Calculated properties

87R-carborundum, +2.4% biaxial strain in the (11-20) plane by DFT-HSE06 -> cell volume per atom 10.7 Å³/atom [experimental value: unstrained SiC (R3m): volume 10.36 Å³/atom (diffraction)]
monoclinic C₈CrNbSi₂Ti₄ [Pm] by DFT-r2SCAN (remark: doubtful) -> highest spin magnetic moment among all atomic sites 1.938 μ_B
tetragonal CoNi₄ [I4/m], +1.5% shear strain between [110] and [001] by DFT-HSE06 -> average DOS within approximately ±0.2 eV of the Fermi level 0.281 states/eV per atom, spin polarization near EF -32.04 %, highest spin magnetic moment among all atomic sites 2.134 μ_B
triclinic C₈H₇BrO₂Ru [P1̄] by HSE06+D3(BJ) -> cell volume per atom 12.1 Å³/atom [experimental value: volume 12.71 Å³/atom (298 K, diffraction)]
orthorhombic Co₆NbTi₅ [Cmmm] by SevenNet-l3i5 (machine-learned potential) -> lowest zone-centre optic mode frequency (negative when imaginary) -42.27 cm⁻¹
trigonal Al₂InN₄Y [P3m1], -3% biaxial strain in the (0001) plane by DFT-PBEsol -> strain energy per atom 20.08 meV per atom, avg. in-plane stress (+ = tension) -8.315 GPa
hexagonal Fe₃Ta₂V [P6₃/mmc] by DFT-r2SCAN (remark: doubtful) -> average DOS within approximately ±0.4 eV of the Fermi level 0.810 states/eV per atom, spin polarization near EF 20.63 %, highest spin magnetic moment among all atomic sites 2.276 μ_B
orthorhombic CaGaIrSn [Cmc2₁] by DFT-PBEsol -> cell volume per atom 20.2 Å³/atom